compound; symmetry; method; V/N [Å^3/atom]; experiment
HfTiMnNi; P4mm; HSE03; 14; -
Pt3Cd2; C2/m; PET-MAD-S 1.6 (machine-learned potential); 17; -
TiNb; Fd-3m; DFT-LDA; 17; -
trititanium aluminide (Ti3Al); I4/mmm; DFT (r2SCAN); 17; Ti3Al (P63/mmc): volume 16.72 Å³/atom (300 K, diffraction)